Formula  Space group  System  experimental value  Theory  Remark  Result
nickel (Ni)  -  -  bulk modulus 176 GPa (fcc, commercial purity)  DFT (PBEsol)  -  bulk elastic modulus 228 GPa
Hf2MgO5  Cmcm, No. 63  +0.75% uniaxial strain along [001]  -  DFT (PBEsol)  -  energy difference ΔE with respect to the unstrained lattice 0.428 meV atom⁻¹; axial stress under uniaxial loading (tensile positive) 1.621 GPa
InGa3P4  P3m1  -  -  DFT (r2SCAN)  -  bulk elastic modulus 81 GPa
arsenic trisulfide (As2S3)  C2/m, No. 12  on the lattice of As2Se3  unstrained As2S3 (phase not stated): smallest direct gap 2.9 eV (single crystal, 10 K, strong direct-transition edge, optical absorption)  revPBE+D3(BJ)  -  calculated minimum direct band gap 0.836 eV
double perovskite La2MgO6Ti  -  +2.25% shear strain between [010] and [100]  -  DFT (LDA)  doubtful  me* 2.09 mₑ
Al2O3  Pna21  -  volume 8.97 Å³/atom (diffraction)  PET-OMat-S (machine-learned potential)  -  volume per atom 9.3 Å^3/atom
manganese selenide (MnSe)  I-4m2, No. 119  -2.4% biaxial strain in the (110) plane  unstrained MnSe (NaCl type, Fm-3m): band gap 2.5 eV  WC  -  calculated bandgap energy 0.93 eV
low cristobalite (silica)  -  at 2.5 GPa  SiO2 (P41212) at ambient pressure: volume 14.11 Å³/atom (10 K, diffraction)  DFT (PBEsol)  -  volume per atom 12.8 Å^3/atom
Ti2Sn2S7Se  P3m1  +1.6% uniaxial strain along [1-100]  -  PBE+D3(BJ)  -  a 3.580 Å; c 23.07 Å; crystal density 4.166 g/cm^3; avg. transverse strain εT -0.353 %
LuAgTe2  I4/mcm  -  -  vdW-DF-C09  doubtful: it includes the strain energy of another functional's geometry  ΔEf -0.55 eV atom⁻¹
antiperovskite AlMn3N  -  -  -  SCAN  -  electronic density of states near the Fermi level (within about 0.2 eV) 0.507 states/eV per atom; spin polarization around the Fermi energy -65.09 %; highest spin moment of any atom 3.170 μ_B
I5Pb2Rb  I4/mcm, No. 140  +1.5% biaxial strain in the (110) plane  -  DFT (PBEsol)  -  ε⊥ (normal to the (110) plane) -0.593 %